First-principles data

Calculations on Zn2Cu5Ge (I4/mmm) with r²SCAN yield an interband contribution to ε2 at 3 eV of 9.7 and an interband contribution to ε2 at 5 eV of 6.6.

Calculations on SnMnMgO4 (Imma) with HSE06 yield a magnitude of the largest Mn magnetic moment within atomic spheres of 4.24 Bohr magnetons.

With r²SCAN, we obtain for CeLiF5 (I4_1/a) an average QTAIM atomic volume of Li of 3.0 Å3, an average QTAIM atomic volume of Ce of 14.1 Å3 and an average QTAIM atomic volume of F of 13.7 Å3.

With r²SCAN+rVV10, we obtain for GaTa4Te6Se2 (Imm2) a me* along a of 0.83 m₀, a conduction-band effective mass along b of 0.96 m₀ and a c-axis electron effective mass of 1.3 m₀.

With r²SCAN, we obtain for Al7ScN8 (Cm) an average QTAIM atomic volume of Sc of 9.1 Å3, an average QTAIM atomic volume of Al of 3.9 Å3 and an average QTAIM atomic volume of N of 17.2 Å3.

With r²SCAN, we obtain for CrHfSi (Pnma) a D(EF) with spin-orbit interaction of 0.53 per eV per atom and a cohesive energy including spin-orbit coupling of 5.32 eV per atom.

Calculations on AcGeSbO6 (P-31c) with r²SCAN yield a valence-band hole effective mass within the ab plane of 2.3 m₀ and a hole mass parallel to the c-axis of 3.9 m₀.

With r²SCAN+rVV10, we obtain for MoVS4 (P-6m2) a n(V 3d) per atom summed over filled states of 3.8, an EF-referenced center of mass of the occupied V 3d partial DOS of -2.86 eV, a n(Mo 4d) per atom summed over filled states of 5.1, an EF-referenced center of mass of the occupied Mo 4d partial DOS of -3.48 eV, a n(S 3p) per atom summed over filled states of 4.3 and an EF-referenced center of mass of the occupied S 3p partial DOS of -3.58 eV.

With r²SCAN+rVV10, we obtain for Bi2InAg2 (P2_1/m) an interband contribution to ε2 at 0.5 eV of 107, an interband contribution to ε2 at 0.75 eV of 105, an interband contribution to ε2 at 1 eV of 67, an interband contribution to ε2 at 1.25 eV of 49, an interband contribution to ε2 at 1.5 eV of 40 and an interband contribution to ε2 at 2 eV of 24.

With r²SCAN+U shifted to the HSE06 gap, we obtain for NbU3K4O12 (Im-3m) a refractive index n (λ → ∞) of 2.06, a high-frequency dielectric constant of 4.25, an index of refraction at 589 nm of 2.12, a νd of 24, an absorption threshold for vertical transitions at α = 1 μm⁻¹ of 4.74 eV and a calculated onset–gap separation (E_onset − E_gap) of 1.13 eV.

Calculations on Rb2ZrSi2O7 (P21/m) with r²SCAN shifted to the HSE06 gap yield a real part of the refractive index at 589 nm with the electric field 29° off the a axis of 1.69, a RI at 589 nm (along b) of 1.72 and a principal index of refraction at λ = 589 nm with vibration direction 47° from c of 1.73.

With r²SCAN, we obtain for La7Nb3W4O30 (P-1) an energy above the hull (EAH) of 2 meV/atom, an atomization energy per atom of 6.92 eV per atom, a crystallographic density Dx of 7.05 g/cc and a DFT+SOC formation energy of -3.188 eV per atom.

Calculations on K2RbSeF (P4/mmm) with r²SCAN+rVV10 yield a n(Rb 4p) per atom summed over filled states of 6.0, a Rb 4p-band center vs. VBM (occupied states) of -10.75 eV, a n(K 3p) per atom summed over filled states of 6.0, a K 3p-band center vs. VBM (occupied states) of -13.85 eV, a n(Se 4p) per atom summed over filled states of 5.4 and a Se 4p-band center vs. VBM (occupied states) of -0.50 eV.

Calculations on PbCu(SO4)(OH)2 (P21/m) with r²SCAN+rVV10 yield a cell volume per atom of 11 Å3/atom. In the lab, it shows a volume of 11.35 Å³/atom (diffraction).

With r²SCAN, we obtain for LaMgCuIn (F-43m) a B0 of 58 GPa.

Calculations on Ba2ZnAsN (P21/m) with r²SCAN+SOC yield a spin splitting of the valence band of 0.00 meV, a valence-band linear Rashba/Dresselhaus spin-splitting coefficient of 0.00 eV Å, a conduction-electron spin splitting of 0.00 meV and a SOC-induced spin-splitting parameter α (conduction band) of 0.00 eV Å.

With r²SCAN+rVV10, we obtain for LaAsOSe2 (P4/nmm) a crystallographic density Dx of 5.83 g/cc.

Calculations on NbLuSr2O6 double perovskite with r²SCAN yield an electron density-of-states effective mass of 1.1 m₀, an effective DOS Nc (T = 300 K) of 2.7e+19 cm⁻³, a ΔE to next CB of 0.04 eV, an effective mass of a hole (m*h) of 2.6 m₀, a m*_DOS,h of 3.9 m₀ and a valence band effective density of states Nv at 300 K of 2e+20 cm⁻³.

With HSE06, we obtain for CsAgF5 (Immm) a calculated E_gap of 1.4 eV.

With r²SCAN, we obtain for CoBaO2Br (Cmcm) a site-averaged Co spin moment (incl. induced contributions) of 1.89 Bohr magnetons.

Calculations on Pd5HfSc4 (P4/mmm) with r²SCAN yield an average QTAIM atomic volume of Sc of 11.0 Å3, an average QTAIM atomic volume of Hf of 13.7 Å3 and an average QTAIM atomic volume of Pd of 24.5 Å3.

With r²SCAN+SOC, we obtain for TaSbF10 (P-1) a spin splitting of the valence band of 0.00 meV, a valence-band linear Rashba/Dresselhaus spin-splitting coefficient of 0.00 eV Å, a conduction-electron spin splitting of 0.00 meV and a SOC-induced spin-splitting parameter α (conduction band) of 0.00 eV Å.

With r²SCAN, we obtain for ThNi2Sn2 (P4/nmm) an EFG Vzz (Th) of 10.4 ×10²¹ V/m², a thorium electric field gradient (EFG) asymmetry parameter of 0.00, a Th quadrupolar coupling magnitude of 783 MHz and a highest nuclear quadrupole resonance frequency of thorium of 235 MHz.

Calculations on Sn3GaIn2 (C2/m) with r²SCAN yield an average In Bader charge of 0.14 e, an average Ga Bader charge of -0.13 e and an average Sn Bader charge of -0.05 e.